Computed values

orthorhombic Pb2Si3Sn3 in Amm2 was studied in MACE-MPA-0 (machine-learned potential), where its volume equals 30.8 Å³/atom.

Within LDA, tetragonal Ga3P2Sb in I-4m2 (at 1.5 GPa) is found to have a volume of 22.0 Å³/atom.

tetragonal PSb3Si4Ta2V2 in I4mm was studied in HISS, where its volume equals 16.1 Å³/atom.

As measured, Ba2NH (R-3m) has a volume of 23.97 Å³/atom (293 K, diffraction). trigonal barium nitride hydride in P-3m1 was studied in vdW-DF2, where its volume equals 25.2 Å³/atom.

spinel Al2MgSe4 was studied in r²SCAN, where its volume equals 22.2 Å³/atom.

Al7P5Sb2 in R3m was studied in GGA-PBEsol, where its volume equals 22.7 Å³/atom.

Measurements on CuInS2 (I-42d) find a volume of 21.20 Å³/atom (diffraction). CuAu-ordered CuInS2 in P-4m2 was studied in TPSSh, where its volume equals 21.6 Å³/atom.

orthorhombic Mo4PtRh3 in Cmm2 was studied in r2SCAN+SOC, where its volume equals 14.6 Å³/atom.

Within BEEF-vdW, tetragonal AgCdSn in I4mm is found to have a volume of 23.5 Å³/atom.

Experiment gives Ga5Pd (I4/mcm) a volume of 17.33 Å³/atom (diffraction). hexagonal Ga5Pd in P-62m was studied in r2SCAN+D3(BJ)-ATM, where its volume equals 16.4 Å³/atom.

tetragonal CoIrSi2Sr in I-4m2 was studied in GGA-PBEsol, where its volume equals 16.7 Å³/atom.

CdZn3S4 in R3m (at 3 GPa) was studied in HSE06, where its volume equals 20.5 Å³/atom.

Within r²SCAN, orthorhombic BaCd2S3 in Immm is found to have a volume of 24.5 Å³/atom.

In experiments on SnO2 (P42/mnm), the volume is 11.92 Å³/atom (diffraction). Within rigid-ion Morse (force field), anatase-type tin dioxide is found to have a volume of 13.2 Å³/atom.

hexagonal Al3AuSi2Y3 in P-62m was studied in HSE06, where its volume equals 19.7 Å³/atom.

Within GGA-PBEsol, orthorhombic AlCeGaZn2 in Imm2 is found to have a volume of 18.3 Å³/atom.

Within r²SCAN, Pd2NiRu5 in I4/mmm is found to have a volume of 13.5 Å³/atom.

In the lab, Na2GeTeO6 (P-31c) shows a volume of 11.96 Å³/atom (diffraction). Na2GeTeO6 in R-3 was studied in r²SCAN, where its volume equals 10.4 Å³/atom.

Within AM05, Co2VSi3 in P-4m2 is found to have a volume of 12.7 Å³/atom.

Measurements on Ag3VO4 (C2/c) find a volume of 14.58 Å³/atom (100 K, diffraction). Within r²SCAN, orthorhombic silver orthovanadate in Imm2 is found to have a volume of 14.4 Å³/atom.

Within MACE-MPA-0+D3(BJ) (machine-learned potential), Ag4Sn2Se3STe2 in P1 is found to have a volume of 28.4 Å³/atom.

Within HSE06, tetragonal Co4Ga6NiPt in I4/mmm (at 5 GPa) is found to have a volume of 11.9 Å³/atom.

Within LDA, orthorhombic CoW in Pmma (+1.5% biaxial strain parallel to (001)) is found to have a volume of 12.6 Å³/atom.

Within r2SCAN+rVV10, tetragonal Ag2CoCuN2Sr4 in I4/mmm is found to have a volume of 21.2 Å³/atom.